Computed values

When scheelite-type BaWO4 in I41/a is calculated with DD-r2SCANH, the calculated bandgap is 7.91 eV. When rhombohedral chromium silicon tritelluride in R-3 (+2.4% uniaxial strain along [1-100], other dimensions held) is calculated with HSE06+D3(BJ), the calculated bandgap is 0.82 eV. Experimentally, unstrained CrSiTe3 (layered rhombohedral R-3) has a band gap of 0.4 eV (single crystal, 300 K, UV-visible absorption). We ran HSE on La2Ir2Cu in Immm and found that its calculated bandgap is 0.00 eV. We ran HSE on Ba3SrNb2O9 in P-3m1 and found that its calculated bandgap is 4.55 eV. We ran r²SCAN on Pt2Te in P63/mmc and found that its calculated bandgap is 0.00 eV. When hexagonal potassium beryllium antimonide KBeSb in P6₃/mmc is calculated with HSE, the calculated bandgap is 1.42 eV. We ran vdW-DF-cx on tetragonal TiGaAl intermetallic in P4/nmm and found that its calculated bandgap is 0.00 eV. When monoclinic GaB₃N₄ in Pm (on the lattice of ScB3N4) is calculated with LDA, the calculated bandgap is 1.53 eV. We ran DSH on rock-salt gallium mononitride (-2% biaxial strain in the (111) plane) and found that its calculated bandgap is 2.63 eV. Experimentally, unstrained GaN (wurtzite, P63mc) has a band gap of 3.4 eV (at Γ). We ran rVV10 on orthorhombic nitrosyl fluoride in P2₁2₁2₁ (at 4.5 GPa) (remark: doubtful: the cells may differ in a second way, such as a distortion that only some of them made, so their differences needn't come from the stated change) and found that its calculated bandgap is 2.64 eV. We ran SCAN+rVV10 on monoclinic Cu₂AlGaSe₂Te₂ in C2 and found that its calculated bandgap is 0.74 eV. When tetragonal Al₅P₄As in I-4m2 (at 2 GPa) is calculated with HSE, the calculated bandgap is 2.16 eV. When B2 titanium monoaluminide in Pm-3m is calculated with AM05, the calculated bandgap is 0.00 eV. As measured, TiAl (phase not stated) has a band gap of 0 eV (metallic, no gap). We ran r2SCAN+D3(BJ) on tetragonal AlLa₂ intermetallic in P4/mmm (on the lattice of MgLa2) and found that its calculated bandgap is 0.00 eV. We ran LDA on orthorhombic B₂NP in Pmc2₁ (-3.6% biaxial strain in the (100) plane, other dimensions held) and found that its calculated bandgap is 0.70 eV. We ran r²SCAN on orthorhombic Rh₂CuNi₃ intermetallic in Cmmm and found that its calculated bandgap is 0.00 eV.